Computed values

(0001) rhombohedral YOF surface, film 6.3 angstroms in thickness by HSE06@PBE => calculated minimum vertical band gap 6.580 eV [expt.: bulk YOF (R-3m): band gap 7.2 eV (powder)]
TaW6 (C2/m) by DFT (PBEsol) => E_form -0.06 eV atom⁻¹
IrBa2O4 (I4/mmm), neutral interstitial Ba, periodic cell with 35 atoms by r2SCAN+D3(BJ)-ATM (remark: doubtful) => average DOS within approximately ±0.4 eV of the Fermi level 0.310 states/eV per atom
GaInSc2O6 (R3), Pb at the Ga position, substitution level 1/4 by DFT (PBEsol) => net spin magnetisation per cell 0.998 μ_B, maximum local spin moment 0.237 μ_B
NiCu2Al3 (P-3m1) by PET-OMat-S (machine-learned potential) => frequency of the lowest Γ-point optical mode (negative values denote imaginary frequencies) 103.0 cm^-1
RuAl2 (I4/mmm), (110) surface, 13.4 Å film by DFT (PBEsol) => work function φ 4.48 eV
InGaP2 (P3m1), (11-20) surface, 6.0 Å film by DFT (PBEsol) => valence band maximum below the vacuum level 5.55 eV
ZnO (F-43m), Ga at the Zn position, substitution level 1/16 by DFT (PBEsol) => calculated largest Eg near the Fermi energy 0.511 eV, calculated HOMO-LUMO gap 0.000 eV [expt.: undoped ZnO (zinc blende, F-43m): band gap 3.27 eV]
(0 0 1) BaSi surface (Cmcm), film 10.2 angstroms in thickness by DFT (PBE) => average DOS within approximately ±0.2 eV of the Fermi level 0.745 states/eV per atom
stolzite (WPbO4) by HSE06@PBE => calculated energy band gap 4.74 eV [expt.: band gap 4.7 eV (thermoluminescence and photocurrent)]
HfSiC2 (R3m) by DFT (PBEsol) => frequency of the lowest Γ-point optical mode (negative values denote imaginary frequencies) 123.6 cm^-1
Bi3ScO4Se2 (Amm2) by DFT (PBE) => E_form -1.40 eV atom⁻¹